First-principles data

| Formula | Symmetry | Case | Functional | Remark | Result | experiment |
|---|---|---|---|---|---|---|
| GaSe | P63/mmc | - | PBE+D3(BJ) | doubtful | volume 25 Å³ per atom | GaSe (P-6m2): volume = 24.14 Å³/atom (diffraction) |
| SnSi6C7 | R3m, rhombohedral | biaxially strained by -2% in the (11-20) plane | GFN1-xTB (tight binding) | - | theoretical lowest direct band-gap energy E_dir 2.612 eV | - |
| YSc2BN4 | I4/mmm, tetragonal | - | PBEsol | without LO-TO splitting | highest optical phonon frequency at Γ 901 cm⁻¹ | - |
| CaZn2Pb2 | P4/nmm, tetragonal | in the CaZn2Ge2 lattice | PBEsol | - | density of electronic states g(E) within roughly 0.2 eV on either side of the Fermi level 0.185 states/eV per atom | - |
| potassium hexafluorotitanate | P-3m1, trigonal | strained +3% in shear between [11-20] and [1-100] | PBE | doubtful | harmonic average of the effective mass of holes over crystal directions 6.737 m_0 | - |
| potassium niobate | Amm2, orthorhombic | under uniaxial strain of -1% in the [100] direction | PBE | - | theoretical band gap Eg 2.3 eV | - |
| Hf3ZrO8 | Pmm2, orthorhombic | biaxially strained by -1.5% in the (010) plane | PET-OMat-S+D3(BJ) (machine-learned potential) | - | volume 11 Å³ per atom | - |
| CrVMoO7 | P-1, triclinic | - | PBE+U | - | lattice constant a 5.624 Å; unit-cell edge length b 6.752 Å; unit cell dimension c 8.001 Å | a = 5.527, b = 6.582, c = 7.865 Å (single crystal, 153 K, single-crystal X-ray diffraction, on the paper's own axes) |
| InGa3Se3S | P3m1 | - | HSE06@PBE | - | theoretical band gap Eg 1.4 eV | - |
| Ni3Sb | Pmmn | - | PET-OMAD-S (machine-learned potential) | - | volume 12 Å³ per atom | volume = 13.02 Å³/atom (diffraction) |
| La2CoSiO6 | P4/mmm, tetragonal | in the La2CoTiO6 lattice | PBEsol | - | density of electronic states g(E) within roughly 0.2 eV on either side of the Fermi level 0.310 states/eV per atom; spin polarisation near the Fermi level -63.45 % | - |
| Cs2PbSnCl6 | P4/mmm, tetragonal | in the Cs2PbSnBr6 lattice | HSE06@PBE | - | theoretical lowest direct band-gap energy E_dir 2.684 eV | - |
| PtWS4 | P2/m, monoclinic | - | LDA (VWN) | - | density of electronic states g(E) within roughly 0.2 eV on either side of the Fermi level 0.476 states/eV per atom | - |
| NbPtSe2Te2 | Pm, monoclinic | - | PBE+D3(BJ) | - | volume 23 Å³ per atom | - |
| CdZnTe2 | R3m, rhombohedral | - | PBE | - | lowest zone-centre optic mode frequency (negative when imaginary) 35.44 cm⁻¹ | - |
| zirconium tribromide | P63/mcm, hexagonal | biaxially strained by +2.4% in the (11-20) plane | PBE+D3(BJ) | - | volume 31 Å³ per atom | - |
| SnSi7 | P-43m | -1% biaxial strain in the (001) plane | MACE-MPA-0 (machine-learned potential) | - | volume 22 Å³ per atom | - |
| Y6PbSn | P4/mmm, tetragonal | - | PBE | - | D_calc 6.226 g/cm3; average distance from each atom to its closest neighbor 3.414 Å; lattice constant a 4.859 Å; unit cell dimension c 9.708 Å; avg. NN distance at the Y site (12 neighbors) 3.435 Å | - |
| BiSb3S6 | - | sheet, +2% uniaxial strain in its plane, at right angles to a shortest lattice vector, other dimensions held | LDA | doubtful | E_vac − E_VBM 5.3 eV | - |
| WMoAl10 | P312, trigonal | - | PET-OMAD-S (machine-learned potential) | - | C44 103.4 GPa | - |
| Bi3AsSe2S | Cm, monoclinic | under an applied pressure of 8 GPa | PBEsol | - | density of electronic states g(E) within roughly 0.2 eV on either side of the Fermi level 0.485 states/eV per atom | - |
| Fe2Co2Ni | R3m, rhombohedral | - | MACE-MPA-0 (machine-learned potential) | - | C44 43.23 GPa; polycrystalline Poisson's ratio ν (Hill average) 0.363; longitudinal acoustic velocity (polycrystalline average) 5.147 km/s; isotropic aggregate VS 2.386 km/s; elastic-constant Debye temperature TD 355.0 K | - |
| aluminum antimonide | Pmmn, orthorhombic | biaxially strained by +0.8% in the (100) plane | PBEsol | - | theoretical band gap Eg 0.0 eV | unstrained AlSb (F-43m): band gap = 1.6 eV (300 K) |
| c-boron nitride | - | - | PBEsol | doubtful: it includes the strain energy of another functional's geometry | ΔHf -1.4 eV atom⁻¹ | formation enthalpy = -266.1 kJ/mol, or -1.379 eV/atom (cubic (c-BN), 298 K) |